Calculated properties

| Formula | Space group | System | Functional | Theoretical minimum direct band gap [eV] | measured |
|---|---|---|---|---|---|
| ordered Hf0.5Zr0.5O2 | P21/c | (001) slab, d_slab = 10.7 Å | revTPSS | 3.797 | - |
| RbK5Cl6 | C2/m | (010) surface, 6.7 Å film | GGA-PBEsol | 4.136 | - |
| skippenite (Bi2Se2Te) | R-3m | sheet, 3 layers | PBE0@PBE | 1.606 | bulk Bi2Se2Te (alloy, R-3m): band gap = 0.25 eV (ARPES at 10-80 K) |
| La2WO6 | R-3 | (11-20) surface, 9.6 Å film | HSE06@PBE | 4.795 | - |
| low cristobalite (SiO2) | - | (001) slab, d_slab = 8.8 Å | GGA-PBE | 3.601 | bulk SiO2 (P42/mnm): optical gap = 8.75 eV (single crystal, 290 K, optical absorption threshold) |
| potassium molybdenum sulfide (KMo3S3) | P63/m | (0001) slab, d_slab = 4.4 Å | GGA-PBE | 0.149 | - |
| MgCdZn2O4 | Cm | (010) surface, 5.1 Å film | HSE06@PBE | 3.030 | - |
| ZnTeO4 | Pnma | - | HSEsol | 2.675 | - |
| CuPt-ordered GaAs0.5Sb0.5 | - | (11-20) slab, d_slab = 6.4 Å | LDA | 0.496 | bulk GaAs0.5Sb0.5 (alloy, F-43m): band gap = 0.81 eV |
| α-LiAlO2 | - | - | HSE06@PBE | 8.042 | - |
| potassium sulfide (K2S3) | Cmc21 | (100) slab, d_slab = 3.6 Å | PBE0@PBE | 3.652 | - |
| cassiterite (SnO2) | - | (100) slab, d_slab = 12.1 Å | HSE06@PBE | 2.865 | bulk SnO2 (P42/mnm): band gap = 3.6 eV (300 K, optical) |
| BiSb3Te6 | Pm | nanosheet, 2-layer stack | PBE+D3 | 0.508 | bulk BiSb3Te6 (alloy, R-3m): band gap = 0.17 eV (FTIR absorption edge) |
| 1T-GeI2 | - | - | HSE06@PBE | 2.605 | band gap = 2.59 eV (optical measurement) |
| LiBiCl4 | C2/m | sheet, 1 layer | HSE06@PBE | 4.135 | - |
| calcium osmium hydride (Ca2OsH6) | Fm-3m | - | r²SCAN | 3.121 | - |
| lithium phosphide (LiP5) | Pna21 | (100) slab, d_slab = 5.2 Å | HSE06@PBE | 1.394 | - |
| rhombohedral SbI3 | R-3 | - | HSE | 2.574 | band gap = 2.3 eV |
| ordered GaP0.2As0.8 | R3m | - | GGA-PBEsol | 0.621 | GaP0.2As0.8 (alloy, F-43m): band gap = 1.62 eV (300 K) |
| aluminum nitride (AlN) | F-43m | (110) slab, d_slab = 14.0 Å | RPBE | 2.703 | AlN (F-43m): smallest direct gap = 5.93 eV (film, spectroscopic ellipsometry) |
| sodium chloride (NaCl) | - | (001) slab, d_slab = 14.0 Å | HSE06@PBE | 6.379 | bulk NaCl (Fm-3m): band gap = 8.75 eV |
| SnGeSSe | R3m | (11-20) slab, d_slab = 8.0 Å | GGA-PBE | 1.183 | - |
| hafnium zirconium tin sulfide (HfZr2SnS8) | Cm | - | r2SCAN+D3(BJ) | 1.279 | - |
| Ge2CO2 | I-4m2 | - | LAK | 2.114 | - |